Simulation summary

MgZn2O3 (space group P-3m1, #164); rigid-ion Morse (force field); structural energy difference relative to the Imm2 form: -103.0 meV atom⁻¹
InAlAsSb (space group P222_1, #17); HSE06 (remark: without LO-TO splitting); top zone-centre optical mode: 333 cm⁻¹
LiScSn2O6 (space group R3, #146), +2.4% uniaxial deformation along [0001]; PET-OMat-S (machine-learned potential); strain energy: 3.725 meV atom⁻¹; σ (uniaxial, tension positive): 4.163 GPa
InGa2AlSb4 (space group P-42m, #111), -1% biaxial strain parallel to (001); CAM-B3LYP; computed electronic band gap: 2.94 eV
Mg2Ga2S2Se3 (space group P-3m1, #164); LDA; computed lowest direct bandgap: 0.576 eV
YGa3N4 (space group Pmm2, #25); PBEsol; E_form: -0.71 eV atom⁻¹
B4PAsSb2 (space group R3m, #160), +0.5% uniaxial deformation along [11-20]; HSE06; volume per atom: 15.2 Å^3/atom
ScHfAu4 (space group P4/mmm); PBEsol; electronic density of states near the Fermi level (within about 0.2 eV): 0.275 states/eV per atom; modulus of rigidity (Hill average): 64.02 GPa; VRH Young's modulus: 169.3 GPa; single-crystal elastic constant C11: 196.9 GPa; single-crystal elastic constant C12: 151.7 GPa; single-crystal elastic constant C13: 109.8 GPa
L12 Fe3Ge, +1.6% biaxial strain parallel to (001); LDA+SOC; electronic density of states near the Fermi level (within about 0.2 eV): 0.955 states/eV per atom; largest single-site spin moment (m_max): 2.198 μB; largest orbital moment magnitude on any atom: 0.065 μB [measured: unstrained Fe3Ge (Pm-3m): ordered moment 2.2 μB (for Fe, magnetization and Mossbauer spectroscopy)]
CsKAuBi (space group Ama2, #40); AM05; volume per atom: 40.4 Å^3/atom
CaZr2Ir2 (space group I4/mmm, #139); LDA; computed electronic band gap: 0.00 eV
LiNbOsPb (space group F-43m, #216); rev-vdW-DF2; volume per atom: 17.0 Å^3/atom